* MgCaBa (space group I4mm, No. 107), under biaxial strain of +1% in the (110) plane: PET-OMat-S (machine-learned potential) atomic volume 42.4 Å³/atom
* Ru3CuAl4 (space group Pmmm): r2SCAN atomic volume 13.2 Å³/atom
* Pd8TeS (space group P-4, No. 81), under biaxial strain of -1.6% in the (001) plane: r²SCAN+SOC atomic volume 15.9 Å³/atom
* Sn2NbZrSb2 (space group P4mm, No. 99): PBEsol atomic volume 22.3 Å³/atom
* PtHf3S3Se5 (space group P3m1, No. 156): vdW-DF2 atomic volume 25.9 Å³/atom
* NbTa2TiC4 (space group Pmm2, No. 25): HISS atomic volume 10.7 Å³/atom
* VMgN2 (space group R-3m, No. 166): LDA atomic volume 8.8 Å³/atom
* YScO2 (space group R-3m, No. 166): PBEsol+U atomic volume 15.3 Å³/atom
* potassium chloroplatinite (space group P4/mmm, No. 123): r2SCAN atomic volume 29.0 Å³/atom; vs observed: volume 29.23 Å³/atom (diffraction)
* ZnPtSr2 (space group R3m, No. 160): HSE06 atomic volume 33.7 Å³/atom
* Sn2Ni2BaO7 (space group I4/mmm, No. 139): rigid-ion Morse (force field) (remark: not the ground state) atomic volume 12.2 Å³/atom
* In2AlGaN4 (space group Pc, No. 7): r²SCAN+D3(BJ)-ATM atomic volume 12.9 Å³/atom
* PtNiCoSc3 (space group I4/mmm, No. 139): PBEsol atomic volume 15.8 Å³/atom
* Pt2SnSe6 (space group P-3m1, No. 164), under biaxial strain of +1% in the (0001) plane: rVV10 atomic volume 23.5 Å³/atom
* GaAl2Ag3Sc3Li3 (space group Imm2, No. 44): r2SCAN atomic volume 16.7 Å³/atom
* Pb9Te2Se (space group C2/m, No. 12): HSE06 atomic volume 32.4 Å³/atom